Simulation summary

PBEsol gives ordered CsSn₀.₅Ge₀.₅Cl₃ (Pm) a volume per atom of 33.8 Å³ per atom. PET-OMAD-S (machine-learned potential) gives SnPbCd₂S₄ (Cmmm) a volume per atom of 22.1 Å³ per atom. PBE predicts that Fe₁₁Mn₆Sm₂C₃ (R3̄m) has a volume per atom of 12.3 Å³ per atom. MACE-MPA-0 (machine-learned potential) predicts that ordered Mg₀.₅Hg₀.₅Te (P3m1) has a volume per atom of 35.8 Å³ per atom. SevenNet-0 (machine-learned potential) gives Au₂PdPt (P2/m) (uniaxial [001] strain of +0.5%) a volume per atom of 16.8 Å³ per atom. LDA predicts that wurtzite magnesium telluride (P6₃mc) (under biaxial strain of +1.2% in the (0001) plane) has a volume per atom of 33.6 Å³ per atom. In experiments on unstrained MgTe (P63mc), the volume is 32.42 Å³/atom (diffraction). LDA predicts that ZnAl2P2I2 (R3m) (at 4 GPa) has a volume per atom of 23.0 Å³ per atom. MACE-MPA-0+D3(BJ) (machine-learned potential) gives AlGa₃In₂N₆ (Cm) (under biaxial strain of -1.2% in the (100) plane) a volume per atom of 12.3 Å³ per atom. PBE predicts that SnSi₂O₆ (C222) (pressure: 5 GPa) has a volume per atom of 15.5 Å³ per atom. SevenNet-0 (machine-learned potential) gives ordered Zr₀.₅Ti₀.₅Mo₂N₃ (P3̄m1) a volume per atom of 10.6 Å³ per atom. PBE+U predicts that FeTi₂BaF₁₁ (I4/m) has a volume per atom of 12.4 Å³ per atom. PBE predicts that tetragonal perovskite barium titanate (uniaxial [001] strain of -3%) has a volume per atom of 13.3 Å³ per atom. Experiment gives unstrained BaTiO3 (P4mm) a volume of 12.86 Å³/atom (diffraction).